First-principles data

Within PET-OMAD-S (machine-learned potential), TiHf$_2$C$_3$ [P$\bar{3}$m1, no. 164] is found to have an elastic stiffness coefficient c$_{44}$ of 184.3 GPa.
CaZnO2 [P-4m2] was studied in rigid-ion Morse (force field), where its elastic stiffness coefficient c$_{44}$ equals 19.01 GPa, its VRH Poisson's ratio equals 0.428, its v$_L$ (polycrystal) equals 5.103 km/s, its transverse sound velocity v$_t$ of the polycrystalline aggregate equals 1.813 km/s and its Debye temperature Θ$_D$ from the average sound velocity equals 251.1 K.
Within PET-OMat-S (machine-learned potential), In2GaAsSb2 [P3m1] is found to have an elastic stiffness coefficient c$_{44}$ of 19.43 GPa, a VRH Poisson's ratio of 0.278, a hardness (Vickers, empirical estimate) of 3.214 GPa, a v$_L$ (polycrystal) of 3.606 km/s, a transverse sound velocity v$_t$ of the polycrystalline aggregate of 1.998 km/s and a Debye temperature Θ$_D$ from the average sound velocity of 208.6 K.
Mn$_3$ZnTe$_4$ [P$\bar{3}$m1, no. 164] was studied in PET-OMat-S (machine-learned potential), where its elastic stiffness coefficient c$_{44}$ equals 10.62 GPa.
InAg$_3$Au [R3m, no. 160] was studied in SevenNet-l3i5 (machine-learned potential), where its elastic stiffness coefficient c$_{44}$ equals 7.74 GPa, its VRH Poisson's ratio equals 0.452, its v$_L$ (polycrystal) equals 2.821 km/s, its transverse sound velocity v$_t$ of the polycrystalline aggregate equals 0.834 km/s and its Debye temperature Θ$_D$ from the average sound velocity equals 105.6 K.
Mn$_2$FeLiO$_6$ [R3, no. 146] was studied in SevenNet-l3i5 (machine-learned potential), where its elastic stiffness coefficient c$_{44}$ equals 55.47 GPa, its VRH Poisson's ratio equals 0.284, its v$_L$ (polycrystal) equals 6.923 km/s, its transverse sound velocity v$_t$ of the polycrystalline aggregate equals 3.801 km/s and its Debye temperature Θ$_D$ from the average sound velocity equals 589.1 K.
RuVSi4 [P4/mmm] was studied in SevenNet-0 (machine-learned potential), where its elastic stiffness coefficient c$_{44}$ equals 81.81 GPa.
Within SevenNet-l3i5 (machine-learned potential), Al$_2$Cu$_2$Ni [R3m, no. 160] is found to have an elastic stiffness coefficient c$_{44}$ of 42.46 GPa, a VRH Poisson's ratio of 0.360, a v$_L$ (polycrystal) of 5.842 km/s, a transverse sound velocity v$_t$ of the polycrystalline aggregate of 2.730 km/s and a Debye temperature Θ$_D$ from the average sound velocity of 391.4 K.
Within r2SCAN+D4, nevskite (BiSe) [P$\bar{3}$m1, no. 164] is found to have an elastic stiffness coefficient c$_{44}$ of 19.69 GPa and a VRH Poisson's ratio of 0.280.
Cd$_3$S$_2$Te [P3m1, no. 156] was studied in PET-OMat-S (machine-learned potential), where its elastic stiffness coefficient c$_{44}$ equals 10.60 GPa, its VRH Poisson's ratio equals 0.358, its v$_L$ (polycrystal) equals 3.568 km/s, its transverse sound velocity v$_t$ of the polycrystalline aggregate equals 1.679 km/s and its Debye temperature Θ$_D$ from the average sound velocity equals 182.4 K.
Within Tersoff (force field), Ge9Si5 [R3m] is found to have an elastic stiffness coefficient c$_{44}$ of 51.18 GPa, a VRH Poisson's ratio of 0.222, a hardness (Vickers, empirical estimate) of 8.584 GPa, a v$_L$ (polycrystal) of 6.044 km/s, a transverse sound velocity v$_t$ of the polycrystalline aggregate of 3.615 km/s and a Debye temperature Θ$_D$ from the average sound velocity of 427.3 K.
Within PET-OMat-S (machine-learned potential), VNb$_4$N$_5$ [P$\bar{6}$m2, no. 187] is found to have an elastic stiffness coefficient c$_{44}$ of 184.5 GPa.
AlY$_3$N$_4$ [R$\bar{3}$m, no. 166] (lattice fixed to that of Y$_3$ScN$_4$) was studied in SevenNet-0 (machine-learned potential), where its elastic stiffness coefficient c$_{44}$ equals 68.20 GPa.
Within MACE-MPA-0 (machine-learned potential), AlGa$_2$NAs$_2$ [P3m1, no. 156] is found to have an elastic stiffness coefficient c$_{44}$ of 33.90 GPa.
wurtzite AlN was studied in CHGNet 0.3.0 (machine-learned potential), where its elastic stiffness coefficient c$_{44}$ equals 69.94 GPa, its VRH Poisson's ratio equals 0.354, its hardness (Vickers, empirical estimate) equals 10.56 GPa, its v$_L$ (polycrystal) equals 9.834 km/s, its transverse sound velocity v$_t$ of the polycrystalline aggregate equals 4.673 km/s and its Debye temperature Θ$_D$ from the average sound velocity equals 712.0 K. Measurements on it find a C44 of 125 GPa, a Poisson's ratio of 0.24 (ceramic, 298 K, hot-pressed), a Vickers hardness of 1200 kgf/mm² (hexagonal), a longitudinal speed of sound of 11 km/s, a transverse speed of sound of 6.396 km/s (single crystal, average of measured single-crystal elastic constants) and a Debye temperature of 903 K (hexagonal, from elastic constants, from single-crystal elastic constants).
Within PET-OMat-S (machine-learned potential), HfZrSe4 [I-4m2] is found to have an elastic stiffness coefficient c$_{44}$ of 16.95 GPa.
Within PET-OMAD-S (machine-learned potential), Zn$_6$S$_3$Te$_2$Se [P31m, no. 157] is found to have an elastic stiffness coefficient c$_{44}$ of 21.94 GPa, a VRH Poisson's ratio of 0.304, a v$_L$ (polycrystal) of 4.412 km/s, a transverse sound velocity v$_t$ of the polycrystalline aggregate of 2.340 km/s and a Debye temperature Θ$_D$ from the average sound velocity of 275.6 K.
Within SevenNet-l3i5 (machine-learned potential), Hg2PBr [R3m] is found to have an elastic stiffness coefficient c$_{44}$ of 1.41 GPa.
Within DFT-PBEsol, AuCu3-type YIn3 [Pm-3m] is found to have an elastic stiffness coefficient c$_{44}$ of 32.35 GPa, a VRH Poisson's ratio of 0.290, a v$_L$ (polycrystal) of 3.703 km/s, a transverse sound velocity v$_t$ of the polycrystalline aggregate of 2.012 km/s and a Debye temperature Θ$_D$ from the average sound velocity of 232.4 K.
Within MACE-MPA-0 (machine-learned potential), Mo$_3$W$_2$TaC$_6$ [P3m1, no. 156] is found to have an elastic stiffness coefficient c$_{44}$ of 125.1 GPa, a VRH Poisson's ratio of 0.320, a v$_L$ (polycrystal) of 7.186 km/s, a transverse sound velocity v$_t$ of the polycrystalline aggregate of 3.701 km/s and a Debye temperature Θ$_D$ from the average sound velocity of 563.7 K.
HgCdTe$_2$ [P$\bar{4}$m2, no. 115] was studied in DFT (LDA), where its elastic stiffness coefficient c$_{44}$ equals 21.97 GPa, its VRH Poisson's ratio equals 0.353, its v$_L$ (polycrystal) equals 3.071 km/s, its transverse sound velocity v$_t$ of the polycrystalline aggregate equals 1.463 km/s and its Debye temperature Θ$_D$ from the average sound velocity equals 152.9 K.
HgCd$_4$S$_5$ [P3m1, no. 156] was studied in PET-OMAD-S (machine-learned potential), where its elastic stiffness coefficient c$_{44}$ equals 13.71 GPa.
Mn2GaAl2Si [P4mm] was studied in PET-OMat-S (machine-learned potential), where its elastic stiffness coefficient c$_{44}$ equals 47.85 GPa.
K2AgF4 [I4/mmm] was studied in PET-MAD-S 1.6 (machine-learned potential), where its elastic stiffness coefficient c$_{44}$ equals 15.01 GPa, its VRH Poisson's ratio equals 0.344, its v$_L$ (polycrystal) equals 4.302 km/s, its transverse sound velocity v$_t$ of the polycrystalline aggregate equals 2.099 km/s and its Debye temperature Θ$_D$ from the average sound velocity equals 270.4 K.
Be$_2$CdN$_2$ [P$\bar{3}$m1, no. 164] was studied in PET-MAD-S 1.6 (machine-learned potential), where its elastic stiffness coefficient c$_{44}$ equals 53.10 GPa, its VRH Poisson's ratio equals 0.306, its v$_L$ (polycrystal) equals 7.022 km/s, its transverse sound velocity v$_t$ of the polycrystalline aggregate equals 3.712 km/s and its Debye temperature Θ$_D$ from the average sound velocity equals 596.8 K.
PdFe$_2$Ru [P4/mmm, no. 123] was studied in MACE-MPA-0 (machine-learned potential), where its elastic stiffness coefficient c$_{44}$ equals 108.3 GPa.
Within MACE-MPA-0 (machine-learned potential), SnMgS$_2$ [P4/mmm, no. 123] (lattice fixed to that of MgSnSe$_2$) is found to have an elastic stiffness coefficient c$_{44}$ of 20.96 GPa, a VRH Poisson's ratio of 0.276, a v$_L$ (polycrystal) of 4.102 km/s, a transverse sound velocity v$_t$ of the polycrystalline aggregate of 2.280 km/s and a Debye temperature Θ$_D$ from the average sound velocity of 259.6 K.
Within PET-OMat-S (machine-learned potential), WNiF$_6$ [R$\bar{3}$, no. 148] is found to have an elastic stiffness coefficient c$_{44}$ of 32.58 GPa, a VRH Poisson's ratio of 0.165, a v$_L$ (polycrystal) of 3.132 km/s, a transverse sound velocity v$_t$ of the polycrystalline aggregate of 1.983 km/s and a Debye temperature Θ$_D$ from the average sound velocity of 267.8 K.
Within SevenNet-l3i5 (machine-learned potential), VHf$_2$C$_3$ [P$\bar{3}$m1, no. 164] is found to have an elastic stiffness coefficient c$_{44}$ of 185.9 GPa.
AlYN$_2$ [P3m1, no. 156] was studied in SevenNet-0 (machine-learned potential), where its elastic stiffness coefficient c$_{44}$ equals 22.79 GPa, its VRH Poisson's ratio equals 0.379, its v$_L$ (polycrystal) equals 6.262 km/s, its transverse sound velocity v$_t$ of the polycrystalline aggregate equals 2.760 km/s and its Debye temperature Θ$_D$ from the average sound velocity equals 377.8 K.
SnHgS$_3$ [R$\bar{3}$, no. 148] was studied in PET-OMat-S+D3(BJ) (machine-learned potential), where its elastic stiffness coefficient c$_{44}$ equals 5.32 GPa and its VRH Poisson's ratio equals 0.355.
Within PET-MAD-S 1.6 (machine-learned potential), In$_2$GaB$_3$Sb$_6$ [P3m1, no. 156] is found to have an elastic stiffness coefficient c$_{44}$ of 27.34 GPa, a VRH Poisson's ratio of 0.279, a hardness (Vickers, empirical estimate) of 4.625 GPa, a v$_L$ (polycrystal) of 4.098 km/s, a transverse sound velocity v$_t$ of the polycrystalline aggregate of 2.267 km/s and a Debye temperature Θ$_D$ from the average sound velocity of 258.3 K.